DFT results

* Al4CuRh2 (#139): PBEsol (remark: without LO-TO splitting) highest Γ-point phonon frequency 369 cm-1
* GaSTe (#14): PBEsol R at 589 nm 37.92 %, real part of the complex refractive index at 589 nm 2.574, extinction coefficient at 589 nm 1.952, real part of the complex refractive index at 193 nm 1.702, extinction coefficient at 193 nm 2.372
* ScSbSe3 (P21/m), +0.8% biaxial strain in the (001) plane: vdW-DF3-opt2 calculated band-gap energy 0.65 eV
* ordered Cd0.5Zn0.5Te (#160), biaxially strained by -2% in the (0001) plane: PBEsol lattice constant a 4.333 Å, c lattice constant 22.12 Å, ρ 5.999 g/cm^3, average nearest-neighbour interatomic distance 2.654 Å, minimum distance from Cd to its nearest neighbors 2.747 Å, first-shell Cd bond distance (max.) 2.779 Å
* MgCu2-type Fe2Zr: HISS magnetic moment per atom 1.32 μB per atom; vs expt.: saturation moment per atom = 1.07 μB (C15, 4.2 K)
* C2H8IN (#12), at 3 GPa: mTASK me* 0.81 m_e
* Si5C2Sn3 (Cm), +2% uniaxial strain along [010]: r²SCAN mean atomic volume 18.9 Å³/atom
* La2NiO12Sr2W2 (#166): r²SCAN magnetic moment per atom 0.11 μB per atom; vs expt.: La2NiO12Sr2W2 (R-3): saturation moment per atom = 0.1016 μB (powder, 2 K, SQUID saturation magnetization)
* ReV (#166): PBEsol+DMFT largest long-lived d-shell local moment in the paramagnetic state 0.151 μB, highest instantaneous on-site magnetic moment of the d electrons 1.776 μB, m*/m_band 1.145
* BaBiO3 (Pm-3m), at 4.5 GPa: PBEsol mean atomic volume 16.0 Å³/atom; vs expt.: BaBiO3 (C2/m) at ambient pressure: volume = 16.35 Å³/atom (diffraction)
* Al4RhRu2 (#166): PBEsol mean atomic volume 14.6 Å³/atom
* C6H8O4 (#1), at 1 GPa: DD-r2SCANH calculated direct band gap 7.146 eV
* Cd2HgS2Te (#8): HSE06 E_f -0.51 eV per atom
* ordered Hf0.5Zr0.5SiO4 (#8), constrained to the HfZrTi2O8 lattice: r²SCAN hole effective mass mh* harmonically averaged over directions 2.878 m_e
* ordered In0.25Ga0.75N (#160): r²SCAN Debye temperature derived from elastic moduli 534.3 K
* C11H13ClN2O (#2), +0.5% uniaxial strain parallel to [100]: r2SCAN+D4 calculated direct band gap 3.336 eV
* ordered Sn0.6Ge0.4 (#8), +2.4% shear, axes [100] and [010]: HSE06 electronic density of states near the Fermi level (within about 0.2 eV) 0.368 states/eV per atom
* Ba2INaO6 (#225): BEEF-vdW Hill-averaged shear modulus GH 47.68 GPa, Young's modulus E in the Hill approximation 118.1 GPa, elastic tensor component C11 139.1 GPa, elastic tensor component C12 43.32 GPa, elastic tensor component C44 47.56 GPa
* cotunnite HfO2 (#62), biaxially strained by -3% in the (001) plane: HSE06 calculated band-gap energy 4.84 eV; vs expt.: unstrained HfO2 (phase not stated): band gap = 5.8 eV
* ordered Rb0.75K0.25Na0.5Li0.5Te (#42): PET-OMat-S (machine-learned potential) mean atomic volume 35.3 Å³/atom
* Cu2MnS4Ti (#42): SevenNet-0+D3(BJ) (machine-learned potential) Debye temperature derived from elastic moduli 202.3 K
* ordered MgSiSb0.5P0.5As (#5), constrained to the Cd2Si2SbPAs2 lattice: HSE06 calculated direct band gap 1.678 eV
* ordered GeSe0.5Te0.5, free-standing 2D crystal: r²SCAN hole effective mass mh* harmonically averaged over directions 0.101 m_e
* AgCu2Pd (#123): OFR2 E_f -0.03 eV per atom